First-principles data

formula  space group  case  theory  atomic volume [Å^3/atom]  measured
GeF₂  #62  +1.5% biaxial strain in the (010) plane  DFT-LDA  14.5  unstrained GeF2 (P212121): volume = 16.73 Å³/atom (diffraction)
CsTlCl₃  #225  -  GGA-PBEsol  33.5  -
HgS  #186  at 12 GPa  Stillinger-Weber (force field)  21.8  HgS (F-43m) at ambient pressure: volume = 25.05 Å³/atom (diffraction)
α-PbO2-type SnO2  Pbcn  -  r2SCAN+rVV10  11.8  SnO2 (P42/mnm): volume = 11.92 Å³/atom (diffraction)
MgHg₃SeTe₃  #123  -  PET-OMat-S (machine-learned potential)  27.5  -
In2GaSb3  Imm2  -  PBE+D3(BJ)  33.3  -
CoPd2Ni  P2/m  -  PET-OMat-S (machine-learned potential)  13.3  -
InAlGaP3  Cm  -  DFT-LDA  21.4  -